When TmAgTe2 (space group P3m1) (carriers: holes) is calculated with a thermal average over PBEsol's bands (fitted to HSE06's), the hole transport effective mass m*_σ from HSE06 bands is 0.458 m0.

When copper divanadate (space group P-1) is calculated with HSE06, on the structure from r2SCAN+U, the high-frequency relative permittivity is 4.41.

When the (20-1) surface of TaBeB (space group C2/m) is calculated with DFT-r2SCAN, the electron work function is 4.99 eV.

We ran DFT-r2SCAN on silver chromium disulfide (space group R3m) and found that its volume per atom is 18.3 Å^3/atom. Experiment gives AgCrS2 (R3m) a volume of 17.93 Å³/atom (4 K, diffraction).

We ran r2SCAN with the gap of HSE06, with independent particles on BiInSe2 (space group C2) (gap: HSE06, wavelength: 193, period: 100, width: 30, height: 150) and found that its refractive index n of the film at 193 nm is 1.64 and its extinction coefficient κ of the film at a wavelength of 193 nm is 1.80.

We ran r2SCAN+rVV10 on RbKAuSb (space group Pmmn) and found that its bulk modulus B is 20 GPa.

We ran DFT-PBEsol on yttrium dichloride (space group P63/mmc) (remark: the magnetic order is undecided) and found that its largest site-resolved magnetic moment is 0.31 Bohr magnetons, its μ_0M is 0.00 T, its magnitude of the spin polarisation P at the Fermi energy is 0.00 % and its energy gain of the FM state over the most stable alternative spin configuration is -3 meV per magnetic atom.

When zinc tin nitride (space group P-4m2) is calculated with DFT-r2SCAN, the volume per atom is 13.5 Å^3/atom.

We ran a learned potential, on a structure that the potential relaxed and DFT didn't on La3RuVN4 (space group Pnma) and found that its MLIP-relaxed volume (no DFT relaxation) is 16.23 Å^3/atom, its formation energy from a machine-learning potential on its own relaxed structure without DFT relaxation is -0.958 eV per atom and its energy relative to competing phases from a machine-learning potential, on a geometry optimized with the potential but not with DFT is 271 meV/atom.

We ran DFT-HSE06 on PdVB5P6O26 (space group P2) and found that its calculated minimum vertical gap between the valence and conduction bands is 2.01 eV.

We ran DFT-r2SCAN on Sc2O (space group I41/amd) and found that its calculated density is 3.78 g/cm3, its signed distance to the hull of all other phases (positive above) is 0 meV/atom, its cohesive energy of the solid is 5.77 eV per atom and its Fermi-level density of states is 0.50 per eV per atom.

We ran DFT-r2SCAN on Cu2AgP6 (space group P21/c) and found that its bulk modulus B is 86 GPa.

We ran DFT-HSE06 on YPtAsO6 (space group P312) and found that its calculated minimum vertical gap between the valence and conduction bands is 4.41 eV.

When Ca2HfSnO6 (space group R3) is calculated with DFT-r2SCAN, the calculated density is 5.84 g/cm3, the signed distance to the hull of all other phases (positive above) is 47 meV/atom and the cohesive energy of the solid is 6.12 eV per atom.

We ran DFT-r2SCAN on Hf2Zr2CuAu (space group Cmmm) and found that its calculated density is 11.11 g/cm3, its signed distance to the hull of all other phases (positive above) is 23 meV/atom, its cohesive energy of the solid is 5.52 eV per atom and its Fermi-level density of states is 0.47 per eV per atom.

When the (310) surface of Cs3TlI4 (space group Im-3m) is calculated with r2SCAN+rVV10, the γ_surf is 0.28 J/m².